At the r²SCAN level, Ca2ThS4 [Cmmm] shows a volume of 27.5 Å3/atom.
At the HSE12 level, VOCl [No. 59] shows a largest local magnetic moment (spin contribution) of 1.656 Bohr magnetons. Experiment gives it an ordered moment of 1.3 μB (for V, 2 K, neutron powder diffraction).
According to PBEsol, K2MgCdSb2 [No. 115] has a ΔEf of -0.49 eV/atom.
According to r2SCAN+rVV10, ZnSnF6 [No. 148] has a calculated bandgap of 4.61 eV.
According to LDA, LaYO3 [P-6m2] has a calculated Eg (direct) of 2.058 eV.
According to LDA, NO2 [No. 204] (pressurized to 1 GPa) has a calculated bandgap of 2.77 eV.
At the PBEsol+SOC level, Fe2Si [No. 164] ([0001]–[11-20] shear strain: +1.5%) shows a total magnetic moment per atom of 0.67 Bohr magnetons per atom.
According to r²SCAN, PtCuAl [No. 40] has an electron-phonon coupling parameter of 0.393 and an electronic mean free path ℓ at 300 K of 10.10 nm.
At the PET-OMAD-S (machine-learned potential) level, Ga3PAsN [No. 44] shows an elastic-constant Debye temperature TD of 388.0 K.
At the vdW-DF3-opt2 level, MgPbSe2 [P-3m1] shows a ΔEf of -0.89 eV/atom.
At the r²SCAN level, HfCo2Cu [No. 123] (in the HfRh2Cu lattice) shows a calculated bandgap of 0.00 eV.
According to MS0, NaRhF6 [No. 148] (ε_biax = -1.6% in the (0001) plane) has a total magnetic moment per atom of 0.25 Bohr magnetons per atom.
At the PBEsol level, SnGe3Se8 [No. 81] shows a directional harmonic mean hole mass ⟨1/mh*⟩⁻¹ of 0.385 m₀, a shear modulus (VRH average) of 9.93 GPa, a Young's modulus E in the Hill approximation of 24.86 GPa, a second-order elastic constant C11 of 31.02 GPa and a second-order elastic constant C12 of 0.12 GPa.
According to HSE06, BaPb2O3 [No. 71] has a frequency of the lowest Γ-point optical mode (negative values denote imaginary frequencies) of -245.0 1/cm.
According to MACE-MPA-0 (machine-learned potential), SrPtO3 [Imma] (+1% biaxial strain in the (100) plane) has a volume of 13.3 Å3/atom.
At the PBEsol level, Sr2IrPdN2 [No. 47] shows a ΔEf of -0.61 eV/atom.